Benchmark for Pr2NiO4 (P42/ncm)

Lattice constant a. Experiment gives 5.49 Å (diffraction). Calculations give 5.573 Å with PBE+U.

Lattice constant c. Measurements give 12.17 Å (diffraction). Calculations give 12.29 Å with PBE+U.

Volume. Measurements give 13.10 Å³/atom (diffraction). Calculations give 13.64 Å³/atom with PBE+U and 13.39 Å³/atom with r²SCAN+U.